First-principles data

[PBEsol] BCd2LaRu2 (P4/mmm): V/N = 17.9 A^3/atom
[SevenNet-l3i5 (machine-learned potential)] BaO3Ti (P63/mmc): heat of formation = -2.95 eV per atom [measured: BaO3Ti (P4mm): formation enthalpy -1659.8 kJ/mol, or -3.4405 eV/atom (298 K)]
[r2SCAN] AlBiGaO6Sc (R3): lowest optical-branch frequency at the BZ center (negative for an imaginary mode) = 129.8 cm^-1
[MS2] CHf (P63/mmc): electronic DOS in a window of about ±0.2 eV centered on the Fermi energy = 0.217 states/eV per atom
[PBE] HfO4Zr (P-4m2): calculated E_gap = 4.32 eV
[rev-vdW-DF2] NiBr2 (P-3m1), started as octahedral (1T): density = 5.232 g/cm³, ⟨dNN⟩ = 2.533 Å, lattice parameter a = 3.649 Å, unit cell dimension c = 6.016 Å, shortest interatomic distance involving Ni = 2.533 Å [measured: NiBr2 (hexagonal): density 5.1 g/cm³ (298 K)]
[r2SCAN] STeZn2 (P3m1): lattice parameter a = 4.077 Å, unit cell dimension c = 13.32 Å, density = 5.031 g/cm³, ⟨dNN⟩ = 2.437 Å
[PET-OMAD-S (machine-learned potential)] S2Ta, 2D form (remark: without LO-TO splitting): top zone-centre optical mode = 384 cm^-1
[PBE] cubic perovskite CaO3Zr, at 1.5 GPa (remark: doubtful): hole effective mass mh* harmonically averaged over directions = 1.251 m₀
[LDA] BiNaSeTe (P3m1), P3m1 configuration, 17% heteroatomic pairs (remark: doubtful: it includes the strain energy of another functional's geometry): E_rel (reference: P3m1 ordering, 33% unlike pairs) = -2.500 meV atom⁻¹
[WC] bcc Fe: magnetic moment = 2.14 μB/atom [measured: saturation moment per atom 2.22 μB (ground state)]
[MEAM (force field)] MnCo4Ni3 (P-4m2): V/N = 11.1 A^3/atom
[PBEsol] Bi (P63/mmc) (remark: doubtful: it includes the strain energy of another functional's geometry): ΔE relative to R-3m = 82.51 meV atom⁻¹
[EAM (force field)] AlTa (R-3m) (remark: doubtful: it relaxed to a cell whose proportions differ from the given one's by over 8%): V/N = 17.6 A^3/atom
[r2SCAN] Al2BiLaO6 (I-42m), uniaxially strained by -0.5% along [001]: lattice parameter a = 5.333 Å, unit cell dimension c = 7.578 Å, density = 7.670 g/cm³, ⟨dNN⟩ = 2.017 Å, d_min(La–first shell) = 2.510 Å, longest La bond length in the first coordination shell = 2.854 Å
[PBE+U] Ba3GaNiO6 (R-3c): largest atomic spin magnetic moment = 1.490 μB
[GFN1-xTB (tight binding)] NiSi2 (Fm-3m), +2% biaxial strain in the (001) plane: V/N = 15.0 A^3/atom [measured: unstrained NiSi2 (Fm-3m): volume 13.17 Å³/atom (diffraction)]
[LDA] InTi3 (Pm-3m): calculated E_gap = 0.00 eV
[WC] S10Ta3V (Amm2) (remark: doubtful): hole effective mass mh* harmonically averaged over directions = 0.749 m₀
[PET-OMat-S (machine-learned potential)] N5Ru3Zr2 (R-3m) (remark: without LO-TO splitting): top zone-centre optical mode = 590 cm^-1
[PET-OMAD-S+D3(BJ) (machine-learned potential)] BiSb5Te6 (P3m1), (0001) biaxial strain, ε = +0.8%: strain energy = 0.467 meV atom⁻¹, avg. in-plane stress (+ = tension) = 0.317 GPa
[PBEsol] Ca2O6TiZr (I4/m), lattice parameters set to Sr2ZrTiO6 values (remark: doubtful): hole effective mass mh* harmonically averaged over directions = 2.207 m₀
[MACE-MPA-0+D3(BJ) (machine-learned potential)] Na2NbO6Ta (R-3): C11 = 264.3 GPa, C12 = 84.56 GPa, C13 = 87.12 GPa, C33 = 235.1 GPa, C44 = -0.10 GPa
[r2SCAN] CaNi2P2 (I4/mmm), +3.6% uniaxial strain along [001]: electronic DOS in a window of about ±0.2 eV centered on the Fermi energy = 0.450 states/eV per atom